* Y3Rh2B2N3 (I4/mmm): r²SCAN V/N 13.1 Å^3/atom
* Ca₂Mn₂C₃ (C2/m): r²SCAN V/N 13.2 Å^3/atom
* Sc₂Hf₂Zr (Cmcm): r²SCAN V/N 23.5 Å^3/atom
* Ti₅Al₃ (Cmmm): r²SCAN V/N 16.4 Å^3/atom
* Sr2PaCl8 (C2/m): r2SCAN+rVV10 V/N 29.6 Å^3/atom
* PbGaIO6 (P312): r²SCAN V/N 13.9 Å^3/atom
* C₂₆H₁₀N₄S₄ (P1̄): r2SCAN+rVV10 V/N 11.5 Å^3/atom [lab value: volume = 12.22 Å³/atom (298 K, diffraction)]
* FeNi₅ (Amm2): r²SCAN V/N 10.7 Å^3/atom
* Sr2AgAl7 (P4mm): r²SCAN V/N 21.9 Å^3/atom
* Na₂FeO₃ (P1̄): r2SCAN+U V/N 10.8 Å^3/atom
* Rb₄SnBr₆ (R3̄c): r2SCAN+rVV10 V/N 37.0 Å^3/atom
* La₃MgPt₈ (R3m): r²SCAN V/N 19.4 Å^3/atom
* RbZnInAs₂ (C2/m): r2SCAN+rVV10 V/N 28.6 Å^3/atom
* Y4Rh (I4/m): r²SCAN V/N 28.1 Å^3/atom
* VMnFe (P3m1): r²SCAN V/N 12.5 Å^3/atom
* Na₂BiInTe₄ (P2/m): r2SCAN+rVV10 V/N 31.0 Å^3/atom